Computed values

Q: What does HSE06 give for Li₂BaS₂ (I4/mmm)?
A: The theoretical Eg^dir is 2.95 eV and the theoretical Eg^SOC is 2.94 eV.

Task: estimate the HSE06 result for Li₂UW₂O₁₀ (P1̄).
Answer: theoretical Eg^dir 4.63 eV

Task: estimate the HSE06 result for Na₆Mg₃Si₄Se₁₂ (P2).
Answer: theoretical Eg^dir 3.44 eV and theoretical Eg^SOC 3.28 eV

Q: What does HSE06 give for CaMgTe₂ (R3̄m)?
A: The theoretical Eg^dir is 3.17 eV and the theoretical Eg^SOC is 2.09 eV.

Task: estimate the HSE06 result for CaZn₂N₂ (P3̄m1).
Answer: theoretical Eg^dir 1.86 eV, mass density 5.36 g/cm³ and energy above the lowest-energy combination of other phases -51 meV per atom
Experimentally, it has a band gap of 1.9 eV (crystalline CaZn2N2, powder, 300 K, optical absorption).

Q: What does HSE06 give for CaCdSe₂ (R3̄m)?
A: The theoretical Eg^dir is 2.72 eV and the theoretical Eg^SOC is 2.46 eV.

Task: estimate the HSE06 result for LiUN₂ (I4₁/amd).
Answer: theoretical Eg^dir 2.56 eV

Q: What does HSE06 give for Cs₂NiO₂ (I4/mmm)?
A: The theoretical Eg^dir is 4.22 eV.

Q: What does HSE06 give for SrSiAs₂ (I4̄2d)?
A: The theoretical Eg^dir is 1.71 eV and the theoretical Eg^SOC is 1.39 eV.

Q: What does HSE06 give for LaGa₃Te₆ (C2/c)?
A: The theoretical Eg^dir is 1.27 eV.

Q: What does HSE06 give for AlGeO2(AsO4) (P1)?
A: The theoretical Eg^dir is 5.50 eV and the theoretical Eg^SOC is 5.36 eV.

Task: estimate the HSE06 result for BiSc₃S₆ (P2₁/m).
Answer: theoretical Eg^dir 2.46 eV

Q: What does HSE06 give for Zn₃MoN₄ (P4̄3m)?
A: The theoretical Eg^dir is 3.18 eV, the theoretical Eg^SOC is 2.59 eV, the mass density is 5.96 g/cm³ and the energy above the lowest-energy combination of other phases is 34 meV per atom.

Task: estimate the HSE06 result for Mg₂Zn₂Te₃Se (P4̄m2).
Answer: theoretical Eg^dir 2.34 eV

Q: What does HSE06 give for cubic Lu₂Ge₂O₇?
A: The theoretical Eg^dir is 5.49 eV.

Q: What does HSE06 give for Ba₃AgTeO₆Cl (P2₁/m)?
A: The theoretical Eg^dir is 2.45 eV and the theoretical Eg^SOC is 2.43 eV.

Q: What does HSE06 give for Yb₂GeS₄ (Pnma)?
A: The theoretical Eg^dir is 1.09 eV.

Task: estimate the HSE06 result for Cd₂SnSiAs₄ (I4̄).
Answer: theoretical Eg^dir 0.92 eV and theoretical Eg^SOC 0.84 eV

Task: estimate the rev-vdW-DF2 result for Bi₂Te₂S (P3̄m1).
Answer: theoretical Eg^dir 0.36 eV
Experiment gives Bi2Te2S (R-3m) a band gap of 0.22 eV (polycrystal, from the Seebeck coefficient against temperature).

Q: What does HSE06 give for Zn2PtO4 (Imma)?
A: The theoretical Eg^dir is 2.76 eV, the theoretical Eg^SOC is 2.50 eV, the mass density is 8.27 g/cm³ and the energy above the lowest-energy combination of other phases is 12 meV per atom.

Q: What does HSE06 give for Ba₃GeO (Pnma)?
A: The theoretical Eg^dir is 0.64 eV.
In experiments on it, the optical gap is 0.58 eV (at an unstated temperature, by diffuse reflectance, on a polycrystal).

Task: estimate the r2SCAN result for Nd2O3 (P-3m1) (no spin) (remark: 4f levels left out).
Answer: theoretical Eg^dir 4.62 eV
Measurements on Nd2O3 (Ia-3) find an optical gap of 4.8 eV (give or take 0.1, at an unstated temperature, by spectroscopic ellipsometry, on an epitaxial film).

Q: What does HSE06 give for C-type Sc₂O₃?
A: The theoretical Eg^dir is 5.69 eV.
In experiments on Sc2O3 (Ia-3), the band gap is 6.0 eV (cubic).

Q: What does r2SCAN+rVV10 give for Y₃AgSiSe₇ (P6₃)?
A: The theoretical Eg^dir is 2.10 eV.